First-principles data

Task: estimate the PET-OMat-S (machine-learned potential) result for Ti3Pd2PtIn3 (P-62m, No. 189).
Answer: volume per atom 18 A^3/atom

Q: What does PET-OMat-S (machine-learned potential) give for ZrTaCr2C4 (R-3m, No. 166)?
A: The volume per atom is 10 A^3/atom.

Q: What does GAM give for MnCo4Te6 (R-3, No. 148) (remark: not the ground state)?
A: The D(E) averaged from about 0.4 eV below to about 0.4 eV above EF is 0.789 states/eV per atom, the spin polarization ratio near the Fermi energy is -11.78 % and the largest on-site spin moment is 3.314 μ_B.

Task: estimate the HSE result for SrZnTi2N4 (P4mm).
Answer: D_calc 4.753 g/cc, avg. NN distance rNN 1.967 angstrom, a-axis lattice constant 3.760 angstrom, cell length c 7.530 angstrom and ⟨d⟩ from the Zn site to its 5 NNs 2.553 angstrom

Q: What does SCC-DFTB+LJ (tight binding) give for C20H28O4 (P-1, No. 2) (remark: doubtful)?
A: The electron effective mass m* is 8.75 m0.

Q: What does PET-MAD-S 1.6 (machine-learned potential) give for Pt3Sn (Fm-3m, No. 225)?
A: The E_f is -0.2 eV/atom.
Measurements on Pt3Sn (phase not stated) find a formation enthalpy of -200 kJ/mol, or -0.52 eV/atom.

Task: estimate the SCAN+rVV10 result for CaNiF6 (R-3).
Answer: volume per atom 12 A^3/atom

Q: What does GGA-PBEsol give for Fe5Pt4Ni (P4/mmm, No. 123) (under uniaxial strain of +0.75% in the [001] direction)?
A: The volume per atom is 13 A^3/atom.

Task: estimate the r2SCAN+rVV10 result for CdPbHg4Se2Te4 (C2).
Answer: volume per atom 31 A^3/atom

Task: estimate the vdW-DF2 result for NiPSiO (Pmc21) (on the lattice of MnPSiO).
Answer: D(E) averaged from about 0.2 eV below to about 0.2 eV above EF 0.490 states/eV per atom

Q: What does GGA-PBEsol give for TaRu2Ni3Al4 (P4mm)?
A: The volume per atom is 13 A^3/atom.

Q: What does MACE-MPA-0 (machine-learned potential) give for Ti3RuZn2 (P4/mmm, No. 123) (under uniaxial strain of +3% in the [001] direction)?
A: The ΔE vs. the undeformed cell is 4.117 meV atom⁻¹ and the uniaxial stress (tension positive) is 2.713 GPa.

Task: estimate the DD-RSH-CAM result for C20Cl14N4 (P-1) (at 3 GPa).
Answer: calculated energy band gap 3.0 eV

Task: estimate the rev-vdW-DF2 result for SnS2 (R-3m, No. 166).
Answer: calculated energy band gap 1.1 eV
When SnS2 (2H, P-3m1) is measured, the band gap is 2.2 eV (indirect).

Q: What does PBEsol+D3(BJ) give for HBr phase III ((001)-plane biaxial strain: +1.2%)?
A: The mh* (harmonic average over directions) is 1.294 m0.

Task: estimate the GGA-PBEsol result for MgSc2ZrO6 (R3, No. 146).
Answer: arithmetic mean of the Voigt and Reuss shear moduli 78.15 GPa, modulus of elasticity (Hill average) 203.2 GPa, elastic stiffness coefficient c11 301.0 GPa, elastic stiffness coefficient c12 146.5 GPa and elastic stiffness coefficient c13 103.4 GPa

Q: What does r²SCAN give for PdCu4Mg3Zn (Fmm2, No. 42) (remark: doubtful: the k-mesh, or the interpolation on it, may be too coarse)?
A: The D(E) averaged from about 0.2 eV below to about 0.2 eV above EF is 0.300 states/eV per atom.

Task: estimate the GGA-PBEsol result for SnO2 (Pbca, No. 61).
Answer: electron effective mass m* 0.18 m0
When SnO2 (P42/mnm) is measured, the electron mass is 0.3 m_e (density-of-states).

Q: What does HSE give for Mn6C (P-31m)?
A: The arithmetic mean of the Voigt and Reuss shear moduli is 181.9 GPa, the modulus of elasticity (Hill average) is 463.1 GPa, the elastic stiffness coefficient c11 is 573.1 GPa, the elastic stiffness coefficient c12 is 216.9 GPa, the elastic stiffness coefficient c13 is 223.6 GPa and the elastic stiffness coefficient c33 is 588.7 GPa.

Q: What does PET-OMat-S (machine-learned potential) give for shandite Co3Sn2S2 ((10-10)-plane biaxial strain: -1.5%)?
A: The volume per atom is 15 A^3/atom.
As measured, unstrained Co3Sn2S2 (R-3m) has a volume of 15.54 Å³/atom (diffraction).

Task: estimate the PET-OMat-S (machine-learned potential) result for CoPd2CuSn4 (P3m1, No. 156).
Answer: lowest ω_opt(Γ) (< 0 if imaginary) 65.73 cm^-1

Task: estimate the GGA-PBEsol result for La6As2SbBi3 (C2/m) (-2% biaxial strain in the (010) plane).
Answer: volume per atom 32 A^3/atom

Q: What does SCAN+rVV10 give for ZnGeO3 (P21/m) (remark: doubtful)?
A: The mh* (harmonic average over directions) is 2.101 m0.

Task: estimate the TPSS result for zinc-blende TaN.
Answer: D(E) averaged from about 0.2 eV below to about 0.2 eV above EF 0.674 states/eV per atom, Fermi-surface average of vF 3.968 10⁵ m/s and relative energy E_rel vs. the WC-type polymorph 591.7 meV atom⁻¹

Task: estimate the DFT-LDA result for Mo2SnSe6 (Cm, No. 8) ((001)-plane biaxial strain: -2.4%).
Answer: calculated energy band gap 0.0 eV

Q: What does rev-vdW-DF2 give for LuCuP2Se6 (P-31c)?
A: The E_f is -0.5 eV/atom.

Task: estimate the r²SCAN result for Li5NBr2 (Immm, No. 71) ((001)-plane biaxial strain: -1.5%).
Answer: ΔE vs. the undeformed cell 2.215 meV atom⁻¹ and average in-plane stress (tensile positive) -1.240 GPa

Q: What does rev-vdW-DF2 give for ZnCN2 (R-3m, No. 166) (under uniaxial strain of -1% in the [1-100] direction)?
A: The ΔE vs. the undeformed cell is 0.408 meV atom⁻¹ and the uniaxial stress (tension positive) is -1.135 GPa.

Task: estimate the PET-OMat-S (machine-learned potential) result for RhGe4 (P3_121, No. 152).
Answer: E_f -0.2 eV/atom

Q: What does r2SCAN+SOC give for Ti3Mo2Al (P4/mmm, No. 123) (4 GPa)?
A: The D(E) averaged from about 0.2 eV below to about 0.2 eV above EF is 0.951 states/eV per atom.

Q: What does r²SCAN give for CuNbO3 (C2/m)?
A: The calculated minimum vertical band gap is 1.295 eV.
When it is measured, the smallest direct gap is 2.09 eV (powder, diffuse reflectance).

Task: estimate the GGA-PBEsol result for BaFeMnP2 (I-4m2, No. 119).
Answer: bulk modulus B0 92 GPa